{"compound": "TbTa₂Os₂ (105) surface", "space_group": "No. 139", "method": "PBEsol", "WF [eV]": 3.7}
{"compound": "Ti₄SnO₁₀", "space_group": "No. 2", "method": "DD-r²SCANH with spin-orbit coupling", "offset of the lowest direct gap above the band gap computed with DD-r²SCANH [eV]": 0.00}
{"compound": "La₃AgN", "space_group": "No. 62", "method": "r²SCAN", "minimum anti-site pair energy [eV]": 2.14}
{"compound": "CdMnTeO₆", "space_group": "No. 149", "method": "r²SCAN+U", "remark": "the magnetic order is undecided", "magnetization M [Bohr magnetons per atom]": 0.3}
{"compound": "Gd₃InO₆", "space_group": "No. 206", "method": "r²SCAN+rVV10", "density [g/cm³]": 7.57, "decomposition energy ΔEd (compound minus competing phases) [meV per atom]": 44, "energy of cohesion [eV atom⁻¹]": 6.53}
{"compound": "Ti₂TaC₂", "space_group": "No. 15", "system": "interstitial N (Nᵢ)", "method": "r²SCAN", "binding energy (BE) of one additional N atom [eV]": 3.85, "volume occupied by a single inserted N atom [Å^3]": -1.4, "change in total cell magnetisation on addition of one nitrogen atom [μ_B]": 0.00}
{"compound": "Na₆PdSn₂ (01-12) surface", "space_group": "No. 166", "method": "LDA", "WF [eV]": 2.9}
{"compound": "patronite VS₄", "space_group": "No. 15", "method": "r²SCAN+rVV10", "formation energy [eV atom⁻¹]": -0.7}
{"compound": "BaNi₄O₈", "space_group": "No. 166", "method": "r²SCAN+U", "calculated Eg^dir [eV]": 0.48, "calculated band gap with SOC [eV]": 0.47}
{"compound": "SrPt₅", "space_group": "No. 191", "experiment": "volume 18.35 Å³/atom (diffraction)", "method": "r²SCAN", "average volume per atom [A^3/atom]": 19}
{"compound": "Sr₃FeN₃", "space_group": "No. 176", "system": "neutral N vacancy (V_N)", "method": "r²SCAN", "ΔM_tot per vacancy [μ_B]": 0.89}
{"compound": "AuCu3-type ScIn₃", "space_group": "No. 221", "experiment": "volume 22.18 Å³/atom (diffraction)", "method": "r²SCAN+rVV10", "average volume per atom [A^3/atom]": 22}
{"compound": "Zn₂Mn₃O₈", "space_group": "No. 12", "method": "r²SCAN", "bulk modulus K [GPa]": 167}
{"compound": "AsS2", "space_group": "P21", "system": "P on S's site", "method": "r²SCAN+rVV10, against HSE06's band edges", "donor ionisation energy (EC − ED) [eV]": 1.40, "defect acceptor level above the valence band edge [eV]": 0.68, "depth ΔE of the deepest defect level from the closer of Ec and Ev [eV]": 0.68}
{"compound": "Fe12CoGe3", "space_group": "Pm-3m", "method": "r²SCAN", "magnetization M [Bohr magnetons per atom]": 2.1}
{"compound": "Na₆Ag₇", "space_group": "No. 166", "method": "r²SCAN", "bulk modulus K [GPa]": 36}